DFT results

compound & symmetry & case & theory & remark & result & measured \\
\hline
monoclinic HfZrSe2Te2 & P2/m, monoclinic & - & rev-vdW-DF2 & - & near-Fermi-level density of states (DOS, window half-width ≈ 0.2 eV) 0.163 states/eV per atom & - \\
rhombohedral Pb2Te3 & R-3m, rhombohedral & - & PBEsol+SOC & - & near-Fermi-level density of states (DOS, window half-width ≈ 0.2 eV) 0.783 states/eV per atom & - \\
τ-manganese aluminum & P4/mmm, tetragonal & under uniaxial strain of -1% in the [100] direction & BEEF-vdW & - & near-Fermi-level density of states (DOS, window half-width ≈ 0.2 eV) 0.545 states/eV per atom; Fermi velocity averaged over the Fermi surface 4.680 10⁵ m/s; near-EF spin polarization -39.42 %; maximum local spin moment 2.390 μB; ΔE vs. the undeformed cell 0.811 meV/atom; tension-positive uniaxial stress -2.196 GPa & unstrained MnAl (τ, P4/mmm): ordered moment 1.94 μB (for Mn) \\
orthorhombic AlFe2Zr2 & Immm, orthorhombic & under uniaxial strain of -1.5% in the [100] direction & DFT-PBEsol & - & near-Fermi-level density of states (DOS, window half-width ≈ 0.2 eV) 0.764 states/eV per atom; ΔE vs. the undeformed cell 1.406 meV/atom; tension-positive uniaxial stress -1.881 GPa & - \\
cubic Ru2VSi & Fm-3m, cubic & under 5 GPa pressure & DFT (LDA) & not the ground state & near-Fermi-level density of states (DOS, window half-width ≈ 0.2 eV) 1.026 states/eV per atom; Fermi velocity averaged over the Fermi surface 1.923 10⁵ m/s; near-EF spin polarization 40.18 %; maximum local spin moment 0.524 μB & - \\
hexagonal W3Hf3Ge2Si & P-62m, hexagonal & - & DFT (LDA) & - & near-Fermi-level density of states (DOS, window half-width ≈ 0.2 eV) 0.941 states/eV per atom & - \\
tetragonal WNbVC3 & I4mm, tetragonal & - & SCAN+rVV10 & - & near-Fermi-level density of states (DOS, window half-width ≈ 0.2 eV) 0.452 states/eV per atom & - \\
tetragonal Cu2CaSrSi2 & P4mm, tetragonal & - & DFT-PBEsol & - & near-Fermi-level density of states (DOS, window half-width ≈ 0.2 eV) 0.482 states/eV per atom; G_VRH 34.08 GPa; E_Hill 84.96 GPa; C11 134.5 GPa; C12 20.61 GPa; C13 40.76 GPa & - \\
tetragonal AuCuPt2 & I4/mmm, tetragonal & cell parameters taken from Pt2CuZn & WC & - & near-Fermi-level density of states (DOS, window half-width ≈ 0.2 eV) 1.034 states/eV per atom; Fermi velocity averaged over the Fermi surface 3.407 10⁵ m/s & - \\
MnGaGe & P4/nmm & +2.25% shear strain between [110] and [001] & optB88-vdW & - & near-Fermi-level density of states (DOS, window half-width ≈ 0.2 eV) 0.701 states/eV per atom; near-EF spin polarization -36.18 %; maximum local spin moment 1.880 μB; ΔE vs. the undeformed cell 1.684 meV/atom; shear component of the stress tensor 1.558 GPa & unstrained MnGaGe (Cu2Sb type, P4/nmm): ordered moment 1.66 μB (for Mn, M(I) site) \\
rock-salt gallium(II) telluride & - & - & WC & - & near-Fermi-level density of states (DOS, window half-width ≈ 0.2 eV) 0.416 states/eV per atom; Fermi velocity averaged over the Fermi surface 11.06 10⁵ m/s & - \\
tetragonal Co2MnMg & P4/mmm, tetragonal & -0.75% biaxial strain parallel to (001) & DFT-r2SCAN & - & near-Fermi-level density of states (DOS, window half-width ≈ 0.2 eV) 0.800 states/eV per atom; Fermi velocity averaged over the Fermi surface 2.500 10⁵ m/s; near-EF spin polarization -7.02 %; maximum local spin moment 2.567 μB; ΔE vs. the undeformed cell 0.955 meV/atom; average in-plane normal stress (+ tensile, − compressive) -1.796 GPa & - \\
rhombohedral NbBSe & R-3m, rhombohedral & under uniaxial strain of -0.75% in the [1-100] direction & r2SCAN+rVV10 & - & near-Fermi-level density of states (DOS, window half-width ≈ 0.2 eV) 0.211 states/eV per atom; ΔE vs. the undeformed cell 0.714 meV/atom; tension-positive uniaxial stress -2.055 GPa & - \\
Ti3W & Amm2 & - & DFT-HSE06 & - & near-Fermi-level density of states (DOS, window half-width ≈ 0.2 eV) 1.012 states/eV per atom; Fermi velocity averaged over the Fermi surface 3.281 10⁵ m/s & - \\
rhombohedral PtTa3Hf2 & R-3m, rhombohedral & - & MS2 & - & near-Fermi-level density of states (DOS, window half-width ≈ 0.2 eV) 0.707 states/eV per atom & - \\
tetragonal YSrSi & I4/mmm, tetragonal & - & DFT-PBEsol & - & near-Fermi-level density of states (DOS, window half-width ≈ 0.2 eV) 0.373 states/eV per atom; G_VRH 32.02 GPa; E_Hill 77.44 GPa; C11 83.65 GPa; C12 25.10 GPa; C13 21.83 GPa & - \\
cubic InCoFeTi & F-43m, cubic & - & DFT (LDA) & - & near-Fermi-level density of states (DOS, window half-width ≈ 0.2 eV) 0.286 states/eV per atom; Fermi velocity averaged over the Fermi surface 2.305 10⁵ m/s; G_VRH 96.90 GPa; E_Hill 251.5 GPa; C11 322.1 GPa; C12 149.7 GPa & - \\
orthorhombic WTa5 & Cmmm, orthorhombic & - & rev-vdW-DF2 & - & near-Fermi-level density of states (DOS, window half-width ≈ 0.2 eV) 1.120 states/eV per atom & - \\
TaCo2Al & Fm-3m & - & TPSS & - & near-Fermi-level density of states (DOS, window half-width ≈ 0.2 eV) 0.238 states/eV per atom; Fermi velocity averaged over the Fermi surface 4.274 10⁵ m/s; near-EF spin polarization 98.94 %; maximum local spin moment 1.031 μB & ordered moment 0.75 μB (for Co) \\
tetragonal AlNi2Pd & P4/mmm, tetragonal & under uniaxial strain of -1.5% in the [001] direction & DFT-PBEsol & - & near-Fermi-level density of states (DOS, window half-width ≈ 0.2 eV) 0.886 states/eV per atom; Fermi velocity averaged over the Fermi surface 2.633 10⁵ m/s; near-EF spin polarization -36.84 %; maximum local spin moment 0.297 μB; ΔE vs. the undeformed cell 1.305 meV/atom; tension-positive uniaxial stress -2.097 GPa & - \\
cubic Zn2AuHf & F-43m, cubic & - & DFT-HSE06 & - & near-Fermi-level density of states (DOS, window half-width ≈ 0.2 eV) 0.284 states/eV per atom; Fermi velocity averaged over the Fermi surface 8.373 10⁵ m/s & - \\
orthorhombic AlInPBi & Pmm2, orthorhombic & - & DFT-HSE06 & - & near-Fermi-level density of states (DOS, window half-width ≈ 0.2 eV) 0.016 states/eV per atom; G_VRH 29.02 GPa; E_Hill 74.21 GPa; VRH Poisson's ratio 0.279; polycrystalline longitudinal sound velocity 4.114 km/s; transverse sound velocity vt of the polycrystalline aggregate 2.279 km/s & - \\
cubic CoIrMnGe & F-43m, cubic & under 6 GPa pressure & DFT-HSE06 & - & near-Fermi-level density of states (DOS, window half-width ≈ 0.2 eV) 0.221 states/eV per atom; near-EF spin polarization 51.59 %; maximum local spin moment 3.810 μB & - \\
trigonal Ag2Rh3Sb & P-3m1, trigonal & - & r2SCAN+D3(BJ)-ATM+SOC & - & near-Fermi-level density of states (DOS, window half-width ≈ 0.2 eV) 0.788 states/eV per atom & - \\
monoclinic TiTaC & Cm, monoclinic & - & DFT-PBEsol & - & near-Fermi-level density of states (DOS, window half-width ≈ 0.2 eV) 0.773 states/eV per atom; G_VRH 101.4 GPa; E_Hill 265.4 GPa; VRH Poisson's ratio 0.309; polycrystalline longitudinal sound velocity 6.020 km/s; transverse sound velocity vt of the polycrystalline aggregate 3.164 km/s & - \\
Cu7Te & Fm-3m & - & WC & - & near-Fermi-level density of states (DOS, window half-width ≈ 0.2 eV) 0.394 states/eV per atom & - \\
rhombohedral ScLaPS & R3m, rhombohedral & cell parameters taken from LaYPS & rMS-RPBEl & - & near-Fermi-level density of states (DOS, window half-width ≈ 0.2 eV) 0.411 states/eV per atom; Fermi velocity averaged over the Fermi surface 5.500 10⁵ m/s & - \\
rhombohedral InScO & R-3m, rhombohedral & - & DFT-r2SCAN & - & near-Fermi-level density of states (DOS, window half-width ≈ 0.2 eV) 0.335 states/eV per atom; isotropically averaged Drude plasma energy 4.576 eV; in-plane Drude plasma frequency 5.485 eV; intraband plasma energy for polarisation parallel to the c axis 1.622 eV; orientation-averaged ρλ product 17.38 10⁻¹⁶ Ω m²; resistivity–mean free path product in the basal plane 13.24 10⁻¹⁶ Ω m² & - \\
hexagonal SnPt2Mg4Ge & P-6m2, hexagonal & - & OFR2 & - & near-Fermi-level density of states (DOS, window half-width ≈ 0.2 eV) 0.200 states/eV per atom & - \\
TaSnSSe3 & P3m1 & - & optB88-vdW & - & near-Fermi-level density of states (DOS, window half-width ≈ 0.2 eV) 0.607 states/eV per atom & - \\
La3Pb2Ga & P-3m1 & - & mBEEF & - & near-Fermi-level density of states (DOS, window half-width ≈ 0.2 eV) 0.885 states/eV per atom & - \\
monoclinic Ti2WHfSi4 & Pm, monoclinic & cell parameters taken from HfZrTi2Si4 & HISS+SOC & - & near-Fermi-level density of states (DOS, window half-width ≈ 0.2 eV) 0.372 states/eV per atom & - \\